Within HSE06@PBE, a sheet of indium(II) sulfide in P63/mmc, No. 194 (2 layers thick) is found to have a conduction band minimum below the vacuum level of 4.47 eV.
Within DFT (LDA), an In3Al2GaP3As3(010) slab in Cm, No. 8 (6.1 Å thick film) is found to have an ionization energy of 5.33 eV.
Within r2SCAN+D3(BJ)-ATM, a cadmium atom occupying a magnesium lattice site (CdMg) in S-phase MgCuAl2 (site fraction 1/12) (remark: doubtful: it includes the strain energy of another functional's geometry) is found to have a substitution energy E_sub of 0.71 eV.
Within HSE06@PBE, a sheet of BiSb3Se3Te3 in Cm (2 layers) (remark: doubtful) is found to have a conduction band minimum below the vacuum level of 4.73 eV.
A neutral vacant tantalum site (VTa) in TaNbO5 in Pm, No. 6 (28-atom host supercell) was studied in DFT (PBEsol) (remark: doubtful: the moment doesn't fit the electron count, so bands are partly filled on this k-mesh), where its total spin magnetic moment of the cell equals 4.556 μ_B and its largest local magnetic moment (spin contribution) equals 0.892 μ_B.
Within DFT (PBE), a SrNi2As2(101) slab in I4/mmm, No. 139 (11.6 Å thick film) is found to have an average nearest-neighbor distance of 2.490 Å, a distance between the top and bottom atomic planes of the slab of 10.73 Å and a shortest interatomic distance d_min of 2.292 Å.
A neutral Ta-on-Nb antisite in Zr2TaNbN4 in P-6m2 (32-atom cell, from the pure elements) was studied in DFT (PBE), where its defect formation enthalpy ΔH_f equals 0.07 eV.
Within PBE+D3(BJ), the (0001) surface of hcp Zn in P63/mmc (9.8 Å film) is found to have a calculated bandgap energy of 0.00 eV. Experimentally, bulk Zn (P63/mmc) has a band gap of 0 eV (a metal, no gap).
A niobium atom occupying a tungsten lattice site (NbW) in potassium wolframate in P-1, No. 2 (site fraction 1/4) was studied in DFT (r2SCAN), where its length of lattice vector a equals 6.206 Å, its lattice parameter b equals 6.818 Å, its lattice constant c equals 7.569 Å, its average distance from the dopant site to its 4 nearest neighbors equals 1.861 Å and its lattice volume change on a per-atom basis equals 0.854 %.
The (11-20) surface of TiNbInC in P-6m2 (6.3 Å film) was studied in DFT (PBE), where its average nearest-neighbor distance equals 2.297 Å, its distance between the top and bottom atomic planes of the slab equals 4.785 Å and its shortest interatomic distance d_min equals 2.023 Å.
ordered In0.8Al0.2P in Cm, No. 8 was studied in DFT (PBE), where its length of lattice vector a equals 7.184 Å, its lattice parameter b equals 4.148 Å and its lattice constant c equals 17.11 Å.
a Hf2ZrCN(11-20) slab in R3m, No. 160 (8.1 Å thick film) was studied in DFT (PBEsol), where its DOS near E_F (about ±0.2 eV) equals 0.743 states/eV per atom.